Simulation summary

formula  space group  case  functional  remark  result  measured
AgAuMn2F6  P-1  -  PBE+U  -  mean atomic volume 15 Å^3/atom  -
ZrTiInC  P-6m2  -  r2SCAN  -  mean atomic volume 17 Å^3/atom  -
YPb3  Pm-3m  -  PBEsol  -  crystallographic density Dx 10.62 g/cc; nearest-neighbor distance averaged over all atoms 3.399 Å; lattice parameter a 4.807 Å; average of the 12 shortest interatomic distances from the Pb site 3.399 Å  a = 4.823 Å (diffraction)
manganese iodide  -  isolated sheet  PBE  not the ground state  VBM depth below vacuum 5.5 eV  -
TaPI  P-6m2  P-6m2 order with 30% unlike pairs  r²SCAN+D3(BJ)  -  computed band gap 0.0 eV  -
TiVO4  P2_1/c  biaxially strained by -1.5% in the (001) plane  TPSS  -  electronic density of states near the Fermi level (within about 0.4 eV) 0.333 states/eV per atom; electron spin polarization in an energy window around EF 97.13 %; largest single-site spin moment (m_max) 0.957 μ_B  -
PbHfO2S  P4/mmm  -  AM05  -  mean atomic volume 17 Å^3/atom  -
AgAu2N  P4/mmm  +1% biaxial strain in the (001) plane  SCAN  -  mean atomic volume 20 Å^3/atom  -
CoAl3  P4/mmm  uniaxial strain ∥ [100]: +1.2%  RPBE  -  computed band gap 0.0 eV  -
SiGeC14  Imm2  +0.75% biaxial strain in the (100) plane  PBE  -  largest Si–ligand distance in the first coordination shell 1.811 Å; out-of-plane strain normal to (100) -0.200 %  -
Ta2Cr3NbC6  Pmmm  uniaxial strain ∥ [010]: -0.75%  PBEsol  -  mean atomic volume 10 Å^3/atom  -
Bi3TiTe6  -  isolated sheet  PBEsol  -  electronic density of states near the Fermi level (within about 0.2 eV) 0.529 states/eV per atom; largest single-site spin moment (m_max) 0.813 μ_B  -
Al4Mn  R-3m  P = 4.5 GPa  PBE  -  mean atomic volume 14 Å^3/atom  -
ZnHgS2  P-4m2  -0.75% uniaxial strain along [100]  PBE  -  mean atomic volume 24 Å^3/atom  -
ε-gallium telluride  P-6m2  -  PBE+D3(BJ)  -  crystallographic density Dx 5.494 g/cc; nearest-neighbor distance averaged over all atoms 2.560 Å; lattice parameter a 4.082 Å; unit-cell parameter c 16.53 Å; average of the 3 shortest interatomic distances from the Te site 2.681 Å  GaTe (monoclinic, C2/m): density = 5.44 g/cm³
B6O  R-3m  -  r2SCAN  doubtful  harmonic mean of the directional hole effective masses 0.509 m_e  -
PbGe7  Pmm2  [100], [010] shear strain component = +1.5%  r2SCAN  -  electronic density of states near the Fermi level (within about 0.2 eV) 0.039 states/eV per atom; energy relative to the unstrained structure 0.541 meV per atom; σ_shear 0.466 GPa  -
InGaSe2  R3m  P = 4 GPa  rVV10  without LO-TO splitting  highest Γ-point phonon frequency 268 cm^-1  -
IrCo2  Immm  -  PET-OMat-S (machine-learned potential)  -  formation energy 0.0 eV atom⁻¹  -
Cd2SeTe  R3m  biaxially strained by +2% in the (0001) plane  revPBE+D3(BJ)  -  lowest optical phonon frequency at Γ (imaginary shown as negative) 27.04 cm^-1  -
rutile nickel(II) fluoride  P4_2/mnm  -  PBEsol  -  largest single-site spin moment (m_max) 1.621 μ_B  ordered moment = 2 μB (rutile, for Ni)
ScCrGe2  Cmcm  -  PET-OMat-S (machine-learned potential)  -  mean atomic volume 18 Å^3/atom  -
K2LaScTe4  C2/m  on the lattice of K2LaYTe4  PBEsol  -  nearest-neighbor distance averaged over all atoms 3.145 Å; average of the 6 shortest interatomic distances from the Sc site 2.995 Å  -
NaVPO5  C2/c  opposite spins on successive (001) layers  r2SCAN  -  magnetic moment 0.0 Bohr magnetons per atom  -